Simulation summary

MACE-MPA-0 (machine-learned potential) run on CaSrRu2O6 [Amm2] finished: ΔHf = -1.92 eV/atom
DFT (PBE) run on ZrTiSi2 [P21/m] finished: cell volume per atom = 16.4 Å3/atom
r2SCAN meta-GGA run on half-Heusler TaFeSb (remark: without LO-TO splitting) finished: highest-frequency Γ mode without LO–TO splitting = 275 cm⁻¹
DFT (PBE) run on CdZn2O3 [P3m1] finished: cell volume per atom = 13.7 Å3/atom
rev-vdW-DF2 run on FeTe2 [P-3m1] (remark: not the ground state) finished: density of states within about 0.2 eV of the Fermi energy = 1.161 states/eV per atom, Fermi-surface average of vF = 2.547 10⁵ m/s, spin polarization near EF = -62.96 %, highest spin moment of any atom = 1.106 μ_B
r2SCAN meta-GGA run on BaPbHf2O6 [P4/mmm] finished: calculated direct gap Eg,dir = 4.037 eV
DFT (PBEsol) run on GaY2BN4 [Pm] finished: lattice parameter a = 4.881 angstrom, cell length b = 3.282 angstrom, c lattice constant = 5.853 angstrom, ρ_calc = 5.572 g cm⁻³, mean NN distance = 1.816 angstrom, conventional unit cell angle β = 92.41 degrees
DFT (PBE) run on SnPbS2 [P4/mmm], +4.5% shear strain between [110] and [001] finished: energy relative to the unstrained structure = 3.473 meV atom⁻¹, shear stress σs = 0.936 GPa
DFT (PBEsol) run on stannite-type Cu2ZnSnSe4, +1.5% biaxial strain in the (001) plane finished: energy relative to the unstrained structure = 1.879 meV atom⁻¹, mean in-plane stress (negative in compression) = 0.869 GPa
DFT (PBEsol) run on TaTiCo6 [P-6m2] finished: ρ_calc = 10.72 g cm⁻³, mean NN distance = 2.439 angstrom, lattice parameter a = 5.061 angstrom, c lattice constant = 4.067 angstrom, mean bond length between the Ti site and its 12 nearest neighbours = 2.535 angstrom
DFT (PBE) run on layered perovskite Sr2TiO4 finished: ρ_calc = 4.881 g cm⁻³, mean NN distance = 2.126 angstrom, lattice parameter a = 3.926 angstrom, c lattice constant = 12.68 angstrom, mean bond length between the Ti site and its 6 nearest neighbours = 1.977 angstrom; vs expt.: density 4.7 g/cm³, a = 3.88, c = 12.6 Å (K2NiF4 type, X-ray diffraction)
DFT (PBE) run on Mn2Ta2O7 [Fd-3m], +1.6% biaxial strain in the (001) plane (remark: not the ground state) finished: total magnetic moment per atom = 0.91 μB per atom
MACE-MPA-0 (machine-learned potential) run on BiMn2ScO6 [R3], -1.6% biaxial strain in the (0001) plane finished: cell volume per atom = 12.1 Å3/atom
DFT-LDA run on CoBi [P63/mmc] finished: ΔHf = 0.12 eV/atom
DFT (PBEsol) run on wurtzite AlP [P63mc], at 3 GPa finished: relative change in volume ΔV/V0 = -3.179 %
DFT (PBEsol) run on Ag3Cu3Sn2 [Pm], -1.6% uniaxial strain along [001] finished: density of states within about 0.4 eV of the Fermi energy = 0.266 states/eV per atom, energy relative to the unstrained structure = 1.064 meV atom⁻¹, uniaxial stress (tension positive) = -1.224 GPa
PET-MAD-S 1.6 (machine-learned potential) run on Mg2Cu4S3Se3 [P3m1] finished: lowest optical phonon frequency at Γ (imaginary shown as negative) = 26.24 cm⁻¹
DFT (PBE) run on HfZr2TiS8 [P-42m] (remark: doubtful) finished: electron effective mass = 1.35 mₑ
DFT (PBEsol) run on LaYCr2O6 [R3], +1% uniaxial strain along [0001] finished: total magnetic moment per atom = 0.00 μB per atom
PBE+U run on PbVBO4 [Cmce] finished: highest spin moment of any atom = 1.910 μ_B
DFT (PBEsol) run on FeCo2Ni [P4/mmm], +1% biaxial strain in the (100) plane finished: c lattice constant = 3.538 angstrom, ρ_calc = 9.068 g cm⁻³, mean NN distance = 2.453 angstrom, shortest bond length from Co to its first coordination sphere = 2.453 angstrom, first-shell Co bond distance (max.) = 2.491 angstrom, relative change in the (100) interplanar spacing = -1.266 %
RPBE run on CaPbZr2O6 [Amm2], at 16 GPa finished: electron effective mass = 0.77 mₑ
EAM (force field) run on L10 NiFe, +1% uniaxial strain along [100] finished: cell volume per atom = 10.3 Å3/atom; vs expt.: unstrained NiFe (P4/mmm): volume 11.49 Å³/atom (diffraction)
DFT (PBE) run on HfZrGe2Si2 [C2] finished: mean bond length between the Zr site and its 10 nearest neighbours = 2.872 angstrom